First-principles data

Within PET-OMat-S (machine-learned potential), Heusler TiCu2Al (+3% uniaxial strain along [110]) is found to have a volume of 13.8 Å³/atom. When unstrained TiCu2Al (Fm-3m) is measured, the volume is 13.66 Å³/atom (diffraction). Al4Se3SCl4 (space group P3m1) was studied in r2SCAN+D3(BJ), where its volume equals 25.2 Å³/atom. AgCd2GaO4 (space group Pmn21) was studied in HSE06 hybrid DFT, where its volume equals 15.1 Å³/atom. Within DFT (PBEsol), InAl2PAs2 (space group P3m1, trigonal) (+2% uniaxial strain along [0001]) is found to have a volume of 24.0 Å³/atom. Within DFT-LDA, InGaTeS5 (space group P1, triclinic) is found to have a volume of 24.8 Å³/atom. Mg2LaS3 (space group P-3m1, trigonal) was studied in r2SCAN+SOC, where its volume equals 20.3 Å³/atom. Within vdW-DF3-opt1, Y3N2 (space group R-3m, rhombohedral) is found to have a volume of 18.1 Å³/atom. Within PET-OMat-S (machine-learned potential), SrCaSi (space group P42/mmc) is found to have a volume of 33.9 Å³/atom. In the lab, SrCaSi (Pnma) shows a volume of 30.63 Å³/atom (diffraction). Within DFT-LDA, ordered Ga0.2Al0.8Sb (space group I-4m2, tetragonal) is found to have a volume of 28.6 Å³/atom. Within r2SCAN+D3(BJ), Rb2CdI3Cl (space group Immm, orthorhombic) is found to have a volume of 40.2 Å³/atom. Within DFT (PBEsol), MgYZn2In (space group I-4m2, tetragonal) is found to have a volume of 20.3 Å³/atom. Within PET-OMAD-S (machine-learned potential), Sn4BN3 (space group Pm-3m) is found to have a volume of 13.7 Å³/atom.